With r²SCAN, we obtain for V3MoB4 (Pmm2) a reflectance at a wavelength of 450 nm of 46 %, a reflectance at a wavelength of 550 nm of 52 %, a reflectance at a wavelength of 633 nm of 57 % and a reflectance at a wavelength of 650 nm of 58 %.
With r²SCAN+U, we obtain for MgMn2O4 (Cm, No. 8) a first-order pressure coefficient of the electronic gap of 2.9 meV/GPa, a calculated hydrostatic deformation potential of the gap (dE_g/dlnV) of -0.47 eV, a calculated rate of change of the minimum vertical gap with the natural logarithm of volume of 0.04 eV, a d(log moment)/d(log volume) of 0.23 and a bulk modulus of 163 GPa. Experimentally, MgMn2O4 (tetragonal spinel, I41/amd) has a bulk modulus of 156 GPa (high-pressure synchrotron powder XRD).
With r²SCAN, we obtain for Zr2P3S (P4mm, No. 99) a zirconium 4d density of states at the Fermi energy per eV per zirconium atom of 0.25, a phosphorus 3p density of states at the Fermi energy per eV per phosphorus atom of 0.12 and a sulfur 3p density of states at the Fermi energy per eV per sulfur atom of 0.057.
Calculations on TiMnPtGa (F-43m, No. 216) with r²SCAN yield an abs. cross section per particle volume (small sphere in water, 400–700 nm) of 13 μm²/μm³ and an abs. cross section per particle volume (small sphere in water, 700–1350 nm) of 4.5 μm²/μm³.
Calculations on Ba3Ga2TiO8 (P-3m1, No. 164) with HSE yield a calculated E_gap of 4.29 eV.
With r²SCAN with spin–orbit coupling, we obtain for BaSr(CN2)Cl2 (Cm, No. 8) a spin-splitting energy ΔE (VB) of 0.00 meV and a conduction band spin-splitting energy of 0.00 meV.
With r²SCAN, we obtain for Sc2ZrRh3Ge3 (Amm2, No. 38) a Vzz at the Sc nucleus of -0.58 ×10²¹ V/m², an EFG asymmetry parameter η at the Sc site of 0.10, an absolute value of the nuclear quadrupole coupling constant of scandium of 3.10 MHz, a position of the highest-frequency peak in the scandium NQR spectrum of 0.664 MHz, a Vzz at the Zr nucleus of 1.03 ×10²¹ V/m² and an EFG asymmetry parameter η at the Zr site of 0.12.
With r²SCAN, we obtain for Pt5Cu2Ga (Pbam, No. 55) an electron occupation of the 5d subshell per platinum atom of 9.1, a mean energy of the filled platinum 5d states measured from the Fermi level of -3.29 eV, an electron occupation of the 3d subshell per copper atom of 9.7, a mean energy of the filled copper 3d states measured from the Fermi level of -2.44 eV, an electron occupation of the 4s subshell per gallium atom of 1.2 and a mean energy of the filled gallium 4s states measured from the Fermi level of -7.73 eV.